Computed values

## Rb2HgBi (space group Cmcm)
HSE06 results
volume per atom: 43.5 Å3/atom

## cubic cuprous nitride
SevenNet-l3i5 (machine-learned potential) results
remark: without LO-TO splitting
highest phonon wavenumber at q = 0 (without LO–TO splitting): 511 cm-1
measured: Cu3N (cubic anti-ReO3, Pm-3m): highest zone-centre phonon = 629.1 cm⁻¹ (film, FTIR reflectivity and transmissivity)

## HfTiAg2 (space group P4mm)
r²SCAN results
formation energy per atom: -0.07 eV per atom

## AlB2N3 (space group I-4m2), at 12 GPa
r²SCAN results
a-axis length: 2.678 angstrom
lattice constant c: 11.77 angstrom
mass density: 3.567 g/cm3
mean distance to the closest neighbouring atom: 1.628 angstrom
d_min(N–first shell): 1.592 angstrom
d_max from N to its first coordination shell: 1.600 angstrom